Task: estimate the DFT-LDA result for tetragonal tin monoxide.
Answer: volume 16.5 Å³ per atom
In experiments on SnO (P4/nmm), the volume is 18.13 Å³/atom (296 K, diffraction).

Task: estimate the MACE-MPA-0 (machine-learned potential) result for ScIn2Al3N6 (scandium indium aluminum nitride) in No. 156.
Answer: volume 13.0 Å³ per atom

Q: What does SevenNet-0+D3(BJ) (machine-learned potential) give for BiSbSe3 in No. 160?
A: The volume is 27.4 Å³ per atom.

Task: estimate the GGA-PBEsol result for HfPdSi (hafnium palladium silicide) in No. 62.
Answer: volume 15.7 Å³ per atom
Experimentally, it has a volume of 16.05 Å³/atom (diffraction).

Q: What does PET-OMAD-S+D3(BJ) (machine-learned potential) give for nantokite (copper(I) chloride)?
A: The volume is 17.9 Å³ per atom.
When it is measured, the volume is 19.90 Å³/atom (diffraction).

Task: estimate the MACE-MPA-0 (machine-learned potential) result for ordered Mg0.75Zn0.25O in No. 6.
Answer: volume 12.2 Å³ per atom

Task: estimate the revPBE result for Ta9FeCoS6 (tantalum iron cobalt sulfide) in No. 174 (remark: doubtful).
Answer: volume 18.3 Å³ per atom

Task: estimate the r²SCAN result for TaNb2N3 (tantalum niobium nitride) in No. 155.
Answer: volume 10.8 Å³ per atom